Relaxed structures from a DFT study of Ti on Al's site in LaAlO3 (R-3c)

They can include metastable forms and reference structures, such as a clean host or a free molecule. Learned potentials proposed many of the starting structures, and made any amorphous part.

A periodic cell (Al39La40O120Ti, atomic moments summing to 0.9 μB), relaxed in r2SCAN:
200
Lattice="-2.6844 -4.6495 13.1107 8.0532 7.7492 8.7405 -13.4219 1.5498 4.3702" pbc="T T T"
Ti 0 0 0
La -5.374 -0.001 3.282
O -2.874 -0.011 3.302
La -0.003 0 3.252
O -1.264 2.176 3.265
O 1.428 2.489 3.295
Al -2.686 1.549 4.37
Al -8.041 1.554 4.37
La -2.681 -1.55 5.465
O -6.789 0.636 5.468
O -1.423 0.637 5.46
O -9.466 0.916 5.457
O -4.11 0.931 5.472
O 1.261 0.913 5.459
O -7.889 3.103 5.468
La -5.365 3.102 5.465
O -2.518 3.105 5.454
La -0.003 3.094 5.458
O 2.852 3.095 5.469
Al -0.001 -0.001 6.549
Al -5.365 0.002 6.556
Al -2.684 4.649 6.555
Al 2.677 4.643 6.552
O -6.623 -0.921 7.649
O -1.26 -0.916 7.647
O -3.939 -0.63 7.64
La -2.683 1.55 7.642
O -0.161 1.548 7.647
O -10.903 1.553 7.639
La -8.049 1.553 7.649
O -9.314 3.737 7.645
O -3.947 3.727 7.638
O 1.416 3.734 7.643
O -1.265 4.011 7.649
La 5.326 6.182 7.649
O -9.301 -0.625 7.654
O -5.537 1.549 7.655
O -6.63 4.017 7.654
O 4.098 4.009 7.651
Al -8.053 -1.55 8.741
Al -2.686 -1.548 8.741
Al -10.74 3.101 8.739
Al -5.366 3.1 8.739
Al -0.002 3.099 8.737
O -1.426 -2.461 9.84
O -4.125 -2.166 9.818
O -13.264 0.002 9.826
La -10.746 0.001 9.831
O -7.883 -0.001 9.837
La -5.372 0.006 9.828
O -2.522 0.005 9.833
La 0 0.007 9.829
O -9.475 2.179 9.825
O -4.104 2.186 9.829
O 1.264 2.19 9.83
O -6.79 2.469 9.84
O -1.419 2.464 9.832
La -8.058 4.642 9.833
O -5.189 4.645 9.825
La -2.679 4.646 9.828
O 0.16 4.648 9.83
La 2.676 4.639 9.835
O -1.425 6.833 9.838
O 3.903 6.818 9.85
O 1.245 7.116 9.823
O 6.529 7.119 9.86
Al -5.393 -3.08 10.915
Al -8.058 1.549 10.927
Al 2.684 1.549 10.926
Al -2.683 1.557 10.921
Al -5.375 6.168 10.913
Al 0.006 6.195 10.921
Al 5.338 6.187 10.939
O -3.995 -3.649 12.003
O -10.904 -1.556 12.025
La -8.065 -1.545 12.014
O -5.567 -1.522 12.003
La -2.677 -1.503 12.017
O -0.16 -1.545 12.028
O -9.321 0.625 12.011
O -3.953 0.645 12.013
O 1.422 0.636 12.01
O -12 0.913 12.011
O -6.639 0.93 12.029
O -1.264 0.915 12.018
La -10.745 3.098 12.014
O -8.24 3.088 12.025
La -5.367 3.089 12.016
O -2.843 3.099 12.016
La 0.002 3.098 12.02
O 2.519 3.094 12.025
O -6.641 5.234 11.997
O -1.258 5.286 12.014
O 4.108 5.264 12.022
O -3.943 5.556 12.027
O 1.426 5.559 12.014
O -5.585 7.657 12.005
La -2.646 7.721 12.014
O -0.149 7.747 12.018
Al -10.74 0.003 13.108
Al -5.379 0.007 13.11
Al 0.007 0.012 13.112
Al -8.06 4.638 13.109
Al -2.674 4.642 13.112
Al 2.687 4.646 13.113
La -10.731 -3.1 14.2
O -7.904 -3.098 14.204
La -5.408 -3.072 14.207
O -2.468 -3.007 14.217
O -9.479 -0.91 14.208
O -4.11 -0.907 14.195
O -12.162 -0.615 14.2
O -6.795 -0.637 14.208
O -1.412 -0.585 14.225
O -5.21 1.55 14.206
O -10.573 1.555 14.197
La -8.056 1.551 14.202
La -2.686 1.56 14.207
O 0.188 1.561 14.196
La 2.692 1.551 14.207
O -6.789 3.734 14.204
O -1.414 3.719 14.193
O 3.946 3.736 14.211
O -9.476 4.014 14.212
O -4.101 4.005 14.209
O 1.268 4.023 14.21
O -7.893 6.194 14.193
La -5.376 6.154 14.206
O -2.486 6.171 14.219
La 0.013 6.194 14.208
O 2.851 6.205 14.197
O -4.058 8.299 14.219
Al -13.391 -1.538 15.283
Al -8.059 -1.546 15.301
Al -2.678 -1.519 15.308
Al -5.371 3.091 15.301
Al 0.005 3.1 15.294
Al -2.661 7.729 15.307
O -14.583 -2.47 16.362
O -9.299 -2.467 16.399
O -11.956 -2.169 16.372
O -6.628 -2.184 16.384
La -10.729 0.011 16.387
O -8.213 0.001 16.392
La -5.374 0.004 16.393
O -2.864 0.004 16.397
La 0.005 0.007 16.389
O -6.634 2.185 16.389
O -1.263 2.181 16.382
O -9.317 2.46 16.392
O -3.949 2.463 16.393
O 1.422 2.47 16.397
La -8.053 4.643 16.393
O -5.531 4.645 16.389
La -2.681 4.643 16.394
La 2.694 4.647 16.391
O 5.211 4.648 16.396
O -0.17 4.65 16.385
O -3.928 6.815 16.404
O -6.627 7.11 16.381
Al -2.687 1.549 17.483
Al 2.688 1.549 17.483
Al -8.052 1.55 17.484
Al -5.368 6.197 17.481
La -13.379 -1.533 18.573
O -12.151 0.64 18.571
O -6.788 0.638 18.573
O -1.423 0.632 18.568
O -9.469 0.915 18.578
O -4.106 0.922 18.584
O 1.261 0.912 18.577
O -7.892 3.101 18.575
La -5.37 3.1 18.579
O -2.516 3.1 18.567
La -0.004 3.096 18.573
O 2.851 3.096 18.583
O -4.114 5.279 18.581
O 1.248 5.274 18.567
O -6.793 5.565 18.575
O -1.43 5.57 18.573
Al -10.73 0.006 19.669
Al -8.052 4.65 19.672
Al -2.688 4.647 19.665
O -3.943 3.717 20.75
O -5.535 1.544 20.767
La -2.687 1.547 20.757
O -0.165 1.547 20.753
O -10.905 1.554 20.753
La -8.051 1.556 20.763
O -9.313 3.736 20.763
O 1.413 3.733 20.765
O -6.63 4.012 20.761
O -1.264 4.013 20.754
La -5.372 6.198 20.756
Al -5.367 3.1 21.852
Al -0.012 3.095 21.852
O -9.482 2.159 22.926
O -5.179 4.661 22.919
O -6.789 2.473 22.956
La -8.05 4.649 22.97

A periodic cell (Al15La16O48Ti, charge +1), relaxed in r2SCAN with forces of up to 0.16 eV/Å left:
80
Lattice="-5.3688 3.0997 8.7405 -5.3688 -3.0997 -8.7405 0 -6.1993 8.7405" pbc="T T T"
La -5.397 -3.089 -5.403
Al -2.699 -1.547 -4.361
O -4.174 -2.244 -3.371
O -5.4 -4.637 -3.278
O -6.852 -2.388 -3.151
Al -5.382 -3.097 -2.174
O -3.91 -3.824 -1.21
La -5.376 -6.151 -1.103
La -8.023 -1.585 -1.101
O -5.36 -1.559 -1.067
La -2.741 -1.571 -1.11
O -6.587 -3.941 -0.968
Al -2.697 -4.648 0.01
Al -5.382 0.003 0.011
Ti -0.014 0.002 0.008
O -4.178 -5.336 0.993
O -6.886 -0.691 0.977
O -1.553 -0.68 0.983
O -5.405 -7.7 1.096
O -8.098 -3.085 1.085
La -5.377 -3.098 1.115
O -2.71 -3.078 1.076
O -6.863 -5.469 1.234
O -4.203 -0.842 1.24
O -9.56 -0.856 1.282
Al -5.383 -6.172 2.211
Al -8.053 -1.561 2.212
Al -2.719 -1.555 2.206
O -1.202 -2.248 3.142
O -3.904 -6.919 3.156
O -6.577 -2.271 3.151
O -5.365 -4.657 3.316
La -8.062 -4.644 3.289
La -2.713 -4.647 3.29
O -8.049 -0.016 3.313
La -5.386 -0.008 3.288
O -2.691 -0.008 3.303
O -6.587 -7.052 3.397
O -9.255 -2.414 3.422
O -3.896 -2.416 3.405
Al -5.382 -3.097 4.38
Al -0.014 -3.096 4.381
Al -2.696 1.552 4.381
O -1.511 -3.778 5.336
O -2.719 -6.18 5.449
O -6.869 -3.779 5.355
O -5.401 -1.536 5.442
O -4.178 0.862 5.364
O -8.075 -6.185 5.456
La -5.378 -6.19 5.467
La -2.705 -1.551 5.464
La -8.057 -1.542 5.473
O -9.556 -3.946 5.613
O -4.19 -3.927 5.61
O -6.86 0.725 5.6
Al -2.71 -4.635 6.548
Al -5.383 -0.022 6.547
Al -8.045 -4.641 6.554
O -6.562 -5.355 7.519
O -1.206 -5.34 7.479
O -3.902 -0.726 7.521
La -5.383 -3.098 7.649
O -8.051 -3.119 7.685
O -2.665 -3.109 7.673
O -5.358 1.503 7.665
O -9.212 -5.52 7.776
O -3.88 -5.508 7.782
O -6.586 -0.864 7.763
Al -2.7 -1.547 8.749
O -4.176 -2.257 9.729
O -5.401 -4.634 9.828
La -8.017 -4.63 9.872
La -2.737 -4.614 9.859
La -5.381 -0.052 9.858
O -6.856 -2.373 9.972
Al -5.383 -3.097 10.935
O -3.912 -3.807 11.914
O -5.365 -1.557 12.039
O -6.59 -3.951 12.133
La -5.374 -3.095 14.163

A periodic cell (Al15La16O48Ti, atomic moments summing to 0.9 μB), relaxed in r2SCAN with forces of up to 0.24 eV/Å left:
80
Lattice="-5.3688 3.0997 8.7405 -5.3688 -3.0997 -8.7405 0 -6.1993 8.7405" pbc="T T T"
La -5.365 -3.091 -5.436
Al -2.692 -1.556 -4.354
O -6.71 -2.486 -3.381
O -4.029 -2.341 -3.261
O -5.245 -4.735 -3.15
Al -5.379 -3.107 -2.175
O -5.508 -1.478 -1.193
La -5.379 -6.173 -1.078
O -6.725 -3.875 -1.085
La -8.038 -1.579 -1.076
La -2.726 -1.574 -1.089
O -4.041 -3.727 -0.968
Al -2.692 -4.657 0.016
Al -5.376 -0.008 0.016
Ti -0.007 -0.006 0.013
O -6.713 -5.609 0.973
O -9.346 -1.058 1.015
O -4.054 -0.951 1.006
O -4.024 -5.407 1.127
La -5.378 -3.112 1.104
O -6.716 -0.782 1.101
O -1.416 -0.791 1.121
O -7.879 -3.222 1.248
O -2.549 -3.182 1.21
O -5.175 -7.774 1.309
Al -5.371 -6.177 2.223
Al -8.036 -1.576 2.216
Al -2.712 -1.565 2.211
O -5.538 -4.56 3.176
O -8.219 0.088 3.16
O -2.833 0.073 3.183
O -6.729 -6.966 3.296
La -8.067 -4.657 3.305
La -2.684 -4.654 3.295
O -9.38 -2.344 3.319
O -4.023 -2.345 3.302
La -5.369 0 3.291
O -1.331 -2.161 3.387
O -6.695 -2.145 3.412
O -4.028 -6.776 3.454
Al -5.376 -3.106 4.386
Al -0.008 -3.106 4.385
Al -2.691 1.544 4.386
O -6.724 0.565 5.32
O -4.055 -4.066 5.358
O -9.422 -4.049 5.385
La -5.379 -6.211 5.482
O -6.727 -3.865 5.473
O -1.374 -3.866 5.452
La -8.067 -1.559 5.475
La -2.682 -1.549 5.47
O -4.022 0.756 5.477
O -7.916 -6.283 5.588
O -2.532 -6.3 5.612
O -5.213 -1.652 5.597
Al -5.381 -0.035 6.549
Al -8.04 -4.646 6.56
Al -2.717 -4.636 6.556
O -2.876 -2.989 7.522
O -5.575 1.562 7.459
O -9.335 -5.422 7.648
O -8.206 -3.031 7.562
O -6.731 -0.804 7.645
O -4.037 -5.428 7.67
La -5.377 -3.098 7.67
O -6.697 -5.263 7.765
O -1.406 -5.152 7.756
O -4.039 -0.605 7.798
Al -2.692 -1.556 8.756
O -6.712 -2.485 9.741
La -2.712 -4.634 9.849
La -8.027 -4.637 9.861
O -4.024 -2.343 9.858
La -5.374 -0.042 9.851
O -5.243 -4.733 9.965
Al -5.375 -3.105 10.949
O -5.506 -1.477 11.922
O -6.724 -3.872 12.032
O -4.04 -3.724 12.151
La -5.389 -3.118 14.207

A periodic cell (Al15La16O48Ti, atomic moments summing to 0.9 μB), relaxed in r2SCAN with forces of up to 0.15 eV/Å left:
80
Lattice="-5.3688 3.0997 8.7405 -5.3688 -3.0997 -8.7405 0 -6.1993 8.7405" pbc="T T T"
La -5.395 -3.119 -5.443
Al -2.692 -1.559 -4.37
O -5.464 -4.6 -3.354
O -4.141 -2.266 -3.363
O -6.813 -2.288 -3.126
Al -5.37 -3.104 -2.188
O -3.934 -3.922 -1.249
La -5.386 -6.174 -1.111
La -8.028 -1.574 -1.104
La -2.703 -1.546 -1.078
O -6.612 -3.943 -1.014
O -5.289 -1.615 -1.016
Al -2.694 -4.656 0
Al -5.379 -0.007 -0.001
Ti -0.015 -0.007 0.001
O -5.497 -7.629 0.998
O -4.146 -5.347 1.013
O -2.785 -3.053 1.012
O -8.162 -3.05 1.001
O -6.856 -0.701 0.983
O -1.589 -0.69 1.037
La -5.371 -3.107 1.089
O -6.829 -5.363 1.262
O -4.202 -0.76 1.285
O -9.5 -0.785 1.357
Al -5.382 -6.191 2.19
Al -8.049 -1.571 2.204
Al -2.724 -1.565 2.202
O -3.934 -7.053 3.098
O -6.591 -2.377 3.094
O -1.22 -2.357 3.098
O -6.618 -7.073 3.342
La -8.056 -4.654 3.278
La -2.699 -4.663 3.272
La -5.385 0 3.29
O -5.29 -4.73 3.376
O -9.258 -2.439 3.403
O -3.913 -2.433 3.377
O -7.938 -0.077 3.384
O -2.635 -0.074 3.387
Al -5.382 -3.109 4.371
Al -0.011 -3.106 4.369
Al -2.695 1.544 4.37
O -1.5 -3.777 5.335
O -8.122 -6.137 5.352
O -2.818 -6.14 5.352
O -6.85 -3.782 5.369
O -5.467 -1.486 5.365
O -4.14 0.859 5.397
La -5.373 -6.211 5.451
La -2.699 -1.562 5.46
La -8.064 -1.55 5.47
O -9.541 -3.859 5.639
O -4.17 -3.834 5.647
O -6.82 0.837 5.646
Al -8.039 -4.65 6.541
Al -2.712 -4.646 6.532
Al -5.371 -0.025 6.552
O -1.258 -5.429 7.375
O -6.555 -5.451 7.454
O -3.921 -0.853 7.478
O -9.178 -5.525 7.704
O -7.977 -3.159 7.727
O -2.595 -3.166 7.734
La -5.389 -3.104 7.657
O -6.614 -0.865 7.724
O -5.262 1.418 7.74
O -3.903 -5.513 7.756
Al -2.692 -1.56 8.741
La -8.058 -4.666 9.815
O -5.469 -4.6 9.755
La -2.729 -4.64 9.841
O -4.145 -2.268 9.754
La -5.375 -0.036 9.847
O -6.825 -2.291 9.991
Al -5.387 -3.11 10.926
O -3.942 -3.926 11.863
O -6.617 -3.947 12.099
O -5.295 -1.613 12.092
La -5.361 -3.098 14.172

A periodic cell (Al39La40O120Ti, atomic moments summing to 0.9 μB), relaxed in r2SCAN:
200
Lattice="-2.6844 -4.6495 13.1107 8.0532 7.7492 8.7405 -13.4219 1.5498 4.3702" pbc="T T T"
O 1.466 2.376 3.164
La -5.37 -0.002 3.284
La 0.001 -0.018 3.281
O -1.224 2.159 3.303
O -2.78 -0.061 3.373
Al -2.685 1.549 4.369
Al -8.041 1.553 4.367
O -9.507 0.927 5.417
O -4.149 0.945 5.432
O 1.222 0.923 5.418
O 2.744 3.149 5.389
O -2.608 3.151 5.388
La -2.684 -1.548 5.463
La -5.369 3.106 5.462
La -0.004 3.097 5.462
O -6.83 0.713 5.571
O -1.462 0.715 5.565
Al -5.366 0.003 6.555
Al 0 0 6.553
Al -2.684 4.648 6.554
Al 2.679 4.646 6.55
O -9.255 -0.725 7.533
O -3.895 -0.704 7.526
O -6.592 3.93 7.543
O -1.225 3.934 7.546
O 4.14 3.927 7.542
La -8.049 1.549 7.648
La -2.681 1.546 7.64
O -6.583 -0.932 7.688
O -1.222 -0.923 7.686
O -10.778 1.491 7.731
O -5.438 1.501 7.723
O -0.066 1.504 7.71
O -9.276 3.725 7.683
O -3.91 3.717 7.676
O 1.456 3.723 7.679
O 2.62 6.148 7.711
La 5.344 6.188 7.656
Al -8.053 -1.55 8.74
Al -2.689 -1.543 8.731
Al -10.737 3.098 8.738
Al -5.369 3.102 8.737
Al 0 3.099 8.737
O -5.299 4.704 9.747
O -4.172 -2.145 9.759
O -13.358 0.046 9.765
La -10.739 0.005 9.834
La -5.382 0.013 9.825
La -0.002 0.01 9.826
O -7.995 0.055 9.759
O -2.625 0.053 9.763
O -6.826 2.483 9.803
O -1.456 2.473 9.793
La -2.683 4.648 9.825
La 2.676 4.644 9.83
La -8.059 4.652 9.832
O 0.066 4.693 9.765
O 1.205 7.126 9.781
O 6.479 7.129 9.827
O -1.469 -2.377 9.938
O -9.513 2.279 9.945
O -4.141 2.277 9.936
O 1.226 2.264 9.93
O -1.466 6.908 9.94
O 3.857 6.894 9.957
Al -5.392 -3.079 10.904
Al 2.685 1.549 10.925
Al -8.057 1.553 10.927
Al -2.683 1.558 10.92
Al -5.369 6.172 10.916
Al 0.005 6.196 10.92
Al 5.338 6.188 10.941
O -3.94 -3.752 11.834
O -11.959 0.838 11.91
O -6.599 0.837 11.914
O -1.228 0.826 11.908
O -3.9 5.46 11.906
O 1.466 5.483 11.91
La -8.059 -1.55 12.02
La -2.685 -1.509 11.997
O 1.46 0.625 12.05
La -10.734 3.096 12.018
La -5.366 3.087 12.018
La 0.005 3.094 12.016
O -6.598 5.241 12.043
La -2.648 7.722 12.016
O -10.807 -1.602 12.088
O -5.447 -1.583 12.082
O -0.059 -1.593 12.088
O -9.282 0.618 12.053
O -3.916 0.637 12.05
O -8.127 3.042 12.098
O -2.736 3.047 12.088
O 2.614 3.049 12.086
O -1.218 5.274 12.054
O 4.148 5.253 12.062
O -5.44 7.621 12.094
O -0.059 7.701 12.082
Al -10.739 0.002 13.109
Al -5.377 0.006 13.11
Al 0.003 0.005 13.108
Al -8.055 4.643 13.111
Al -2.675 4.642 13.11
Al 2.686 4.646 13.111
Ti -5.368 9.298 13.11
O -7.993 -3.053 14.138
O -2.612 -2.974 14.126
O -10.667 1.599 14.134
O -5.317 1.601 14.132
O 0.074 1.606 14.121
O -7.993 6.241 14.132
O -2.606 6.231 14.138
O 2.755 6.25 14.132
La -10.735 -3.098 14.195
La -5.404 -3.075 14.202
O -12.201 -0.605 14.157
O -6.835 -0.626 14.165
O -1.454 -0.594 14.177
La -8.058 1.554 14.202
La -2.687 1.558 14.202
La 2.681 1.552 14.202
O -9.512 4.023 14.17
O -4.137 4.011 14.169
O 1.228 4.03 14.167
La -5.367 6.158 14.223
La 0.006 6.199 14.199
O -9.519 -0.835 14.309
O -4.152 -0.813 14.312
O -6.825 3.821 14.312
O -1.453 3.81 14.305
O 3.906 3.81 14.309
O -4.113 8.4 14.386
Al -13.39 -1.54 15.278
Al -8.057 -1.548 15.299
Al -2.683 -1.525 15.304
Al -5.37 3.089 15.3
Al 0.004 3.095 15.292
Al -2.661 7.727 15.316
O -6.586 -2.26 16.279
O -11.909 -2.246 16.263
O -9.278 2.384 16.29
O -3.911 2.37 16.284
O 1.459 2.369 16.275
O -6.584 7.025 16.282
O -14.532 -2.481 16.392
O -9.257 -2.478 16.439
La -10.728 0.002 16.388
La -5.367 -0.001 16.394
La 0.006 -0.005 16.388
O -6.597 2.174 16.426
O -1.226 2.166 16.417
La -8.05 4.638 16.394
La -2.673 4.634 16.394
La 2.686 4.644 16.385
O -2.753 -0.056 16.472
O -8.119 -0.045 16.454
O -5.428 4.594 16.456
O -0.058 4.593 16.46
O 5.305 4.602 16.455
O -3.881 6.793 16.46
Al -8.053 1.549 17.483
Al -2.684 1.546 17.483
Al 2.684 1.55 17.482
Al -5.364 6.19 17.488
O -10.673 -1.5 18.508
O -9.509 0.925 18.54
O -4.143 0.93 18.544
O 1.224 0.923 18.536
O -7.987 3.144 18.509
O -2.615 3.147 18.497
O 2.725 3.157 18.488
O -6.831 5.571 18.534
O -1.47 5.58 18.531
La -13.397 -1.541 18.562
La -5.371 3.101 18.578
La -0.004 3.099 18.571
O -12.193 0.721 18.677
O -6.827 0.714 18.674
O -1.461 0.718 18.676
O -4.158 5.352 18.694
O 1.202 5.372 18.687
Al -10.732 0.002 19.669
Al -8.053 4.648 19.667
Al -2.687 4.645 19.664
O -1.223 3.935 20.648
O -6.591 3.933 20.655
O -10.797 1.499 20.831
O -5.445 1.498 20.83
La -2.683 1.541 20.757
La -8.05 1.552 20.758
O -9.275 3.725 20.802
O -3.903 3.703 20.788
O 1.454 3.721 20.802
La -5.368 6.196 20.756
Al -5.367 3.099 21.851
Al -0.011 3.095 21.852
O -5.273 4.709 22.847
O -6.828 2.489 22.917
La -8.053 4.664 22.94
O -9.518 2.272 23.056

A periodic cell (Al15La16O48Ti, charge +1), relaxed in HSE06:
80
Lattice="-5.3688 3.0997 8.7405 -5.3688 -3.0997 -8.7405 0 -6.1993 8.7405" pbc="T T T"
La -5.369 -3.1 -5.411
Al -2.685 -1.55 -4.369
O -5.192 -4.641 -3.284
O -6.791 -2.466 -3.276
O -4.108 -2.169 -3.265
Al -5.369 -3.1 -2.185
La -5.365 -6.142 -1.11
O -6.638 -4.018 -1.106
O -3.955 -3.747 -1.094
La -8.007 -1.585 -1.107
O -5.53 -1.56 -1.084
La -2.742 -1.574 -1.108
Al -2.685 -4.65 0.001
Al -5.37 0 0.001
Ti 0 0 0.001
O -5.146 -7.724 1.096
O -6.786 -5.585 1.077
O -4.104 -5.247 1.117
O -7.862 -3.103 1.095
La -5.369 -3.097 1.109
O -2.493 -3.074 1.066
O -9.486 -0.966 1.106
O -4.125 -0.921 1.106
O -6.812 -0.615 1.089
O -1.461 -0.581 1.121
Al -5.366 -6.181 2.198
Al -8.04 -1.562 2.199
Al -2.703 -1.555 2.199
O -6.628 -7.15 3.252
O -3.944 -6.815 3.293
O -5.568 -4.655 3.291
La -8.05 -4.645 3.284
La -2.691 -4.648 3.286
O -9.302 -2.495 3.282
O -3.94 -2.504 3.269
O -6.617 -2.167 3.282
O -1.248 -2.17 3.265
O -8.248 -0.003 3.275
La -5.369 -0.008 3.284
O -2.881 -0.016 3.305
Al -5.37 -3.1 4.371
Al -0.001 -3.1 4.371
Al -2.685 1.55 4.371
O -7.858 -6.184 5.437
O -6.796 0.616 5.449
La -5.37 -6.192 5.459
O -2.49 -6.196 5.468
O -9.491 -4.03 5.477
O -4.123 -4.033 5.461
O -6.8 -3.697 5.473
O -1.437 -3.706 5.461
La -8.048 -1.551 5.457
La -2.69 -1.555 5.458
O -5.171 -1.545 5.451
O -4.111 0.95 5.49
Al -8.037 -4.645 6.544
Al -2.699 -4.637 6.544
Al -5.374 -0.018 6.544
O -9.279 -5.618 7.62
O -6.613 -5.278 7.636
O -1.253 -5.235 7.636
La -5.369 -3.101 7.632
O -2.877 -3.097 7.647
O -6.635 -0.953 7.625
O -5.594 1.524 7.647
O -3.927 -5.585 7.654
O -8.246 -3.126 7.676
O -3.954 -0.615 7.666
Al -2.685 -1.55 8.741
La -7.999 -4.628 9.85
O -5.21 -4.64 9.826
La -2.732 -4.614 9.849
O -6.785 -2.454 9.836
O -4.101 -2.182 9.848
La -5.375 -0.058 9.852
Al -5.37 -3.1 10.928
O -6.631 -4.031 12.007
O -3.948 -3.734 12.018
O -5.548 -1.559 12.027
La -5.369 -3.1 14.153

A periodic cell (Al15La16O48Ti, net moment 1 μB), relaxed in HSE06 with forces of up to 0.18 eV/Å left:
80
Lattice="-5.3688 3.0997 8.7405 -5.3688 -3.0997 -8.7405 0 -6.1993 8.7405" pbc="T T T"
La -5.38 -3.096 -5.479
Al -2.686 -1.554 -4.371
O -5.198 -4.64 -3.298
O -6.788 -2.467 -3.284
O -4.104 -2.174 -3.265
Al -5.369 -3.104 -2.197
La -5.362 -6.154 -1.091
O -6.64 -4.028 -1.118
O -3.954 -3.749 -1.101
La -8.011 -1.584 -1.101
O -5.533 -1.567 -1.086
La -2.725 -1.571 -1.094
Al -2.687 -4.653 -0.001
Al -5.371 -0.004 0
Ti -0.002 -0.004 -0.001
O -2.487 -3.073 1.047
O -5.107 -7.658 1.107
O -6.79 -5.591 1.066
O -4.097 -5.213 1.137
O -7.839 -3.122 1.102
La -5.371 -3.107 1.099
O -9.461 -1.024 1.105
O -4.162 -0.94 1.121
O -6.817 -0.612 1.077
O -1.536 -0.575 1.141
Al -5.363 -6.178 2.196
Al -8.045 -1.569 2.191
Al -2.71 -1.557 2.195
O -6.638 -7.161 3.238
O -3.945 -6.791 3.321
La -8.069 -4.66 3.281
O -5.595 -4.658 3.294
La -2.67 -4.658 3.284
O -9.289 -2.511 3.294
O -3.934 -2.529 3.263
O -6.609 -2.151 3.279
O -1.241 -2.175 3.253
O -8.265 -0.001 3.262
La -5.373 0.014 3.28
O -2.905 -0.034 3.333
Al -5.371 -3.103 4.37
Al -0.002 -3.104 4.37
Al -2.686 1.545 4.369
O -7.839 -6.174 5.406
O -1.454 -3.695 5.445
O -5.148 -1.549 5.445
O -6.797 0.583 5.419
La -5.37 -6.221 5.459
O -2.479 -6.207 5.476
O -4.133 -4.058 5.459
O -9.502 -4.032 5.487
O -6.809 -3.679 5.475
La -8.072 -1.55 5.454
La -2.678 -1.547 5.459
O -4.105 0.955 5.5
Al -8.032 -4.651 6.544
Al -2.698 -4.639 6.548
Al -5.379 -0.028 6.544
O -9.205 -5.633 7.599
O -6.58 -5.268 7.618
O -1.282 -5.182 7.635
La -5.368 -3.103 7.638
O -2.901 -3.086 7.637
O -6.644 -0.996 7.602
O -5.634 1.451 7.633
O -3.924 -5.597 7.662
O -8.253 -3.134 7.692
O -3.952 -0.616 7.674
Al -2.687 -1.554 8.74
La -8.013 -4.636 9.834
O -5.207 -4.641 9.825
La -2.732 -4.624 9.841
O -6.787 -2.458 9.839
La -5.377 -0.054 9.831
O -4.101 -2.18 9.857
Al -5.373 -3.103 10.936
O -6.638 -4.033 12.005
O -3.954 -3.741 12.024
O -5.546 -1.568 12.037
La -5.365 -3.11 14.22

A periodic cell (Al15La16O48Ti, charge -1, net moment 2 μB), relaxed in HSE06 with forces of up to 0.12 eV/Å left:
80
Lattice="-5.3688 3.0997 8.7405 -5.3688 -3.0997 -8.7405 0 -6.1993 8.7405" pbc="T T T"
La -5.378 -3.073 -5.503
Al -2.685 -1.55 -4.369
O -4.121 -2.265 -3.354
O -6.794 -2.519 -3.299
O -5.235 -4.722 -3.173
Al -5.355 -3.102 -2.188
O -5.499 -1.49 -1.186
La -5.377 -6.19 -1.083
O -3.922 -3.67 -1.073
La -8.03 -1.558 -1.098
La -2.653 -1.523 -1.062
O -6.609 -3.945 -1.027
Al -2.686 -4.65 0.001
Al -5.37 0 0.001
Ti 0 0 0
O -4.126 -5.322 1.034
O -6.822 -0.694 1
O -6.816 -5.639 1.051
La -5.372 -3.114 1.084
O -9.423 -1.119 1.106
O -4.184 -0.987 1.112
O -1.587 -0.682 1.067
O -7.861 -3.209 1.219
O -2.541 -3.163 1.181
O -5.195 -7.73 1.307
Al -5.37 -6.162 2.214
Al -8.029 -1.572 2.202
Al -2.715 -1.556 2.207
O -5.542 -4.559 3.175
O -8.22 0.088 3.153
O -2.844 0.062 3.216
La -8.063 -4.652 3.286
La -2.665 -4.641 3.278
O -6.587 -2.086 3.306
O -1.224 -2.112 3.288
La -5.371 0.031 3.274
O -6.631 -7.023 3.362
O -3.933 -6.718 3.365
O -9.26 -2.423 3.392
O -3.91 -2.42 3.368
Al -5.369 -3.1 4.371
Al -0.001 -3.1 4.371
Al -2.685 1.55 4.371
O -4.152 -4.115 5.436
O -6.829 -3.779 5.373
O -1.479 -3.776 5.351
O -6.806 0.518 5.377
O -4.108 0.824 5.381
O -7.896 -6.262 5.527
La -5.369 -6.231 5.467
O -9.515 -4.087 5.455
La -8.074 -1.559 5.466
La -2.679 -1.549 5.456
O -2.52 -6.288 5.59
O -5.198 -1.641 5.567
Al -8.024 -4.644 6.534
Al -2.71 -4.627 6.54
Al -5.369 -0.038 6.528
O -5.543 1.53 7.435
O -2.878 -2.991 7.523
O -6.555 -5.213 7.63
O -1.316 -5.08 7.637
O -8.197 -3.038 7.562
O -9.151 -5.517 7.675
O -3.916 -5.506 7.742
La -5.366 -3.087 7.656
O -6.613 -0.879 7.709
O -3.924 -0.561 7.691
Al -2.686 -1.55 8.742
La -8.084 -4.677 9.805
La -2.71 -4.642 9.84
O -6.817 -2.529 9.815
O -4.131 -2.255 9.768
La -5.362 -0.009 9.826
O -5.239 -4.71 9.928
Al -5.385 -3.098 10.93
O -5.506 -1.478 11.916
O -3.946 -3.682 12.042
O -6.618 -3.934 12.097
La -5.362 -3.126 14.247
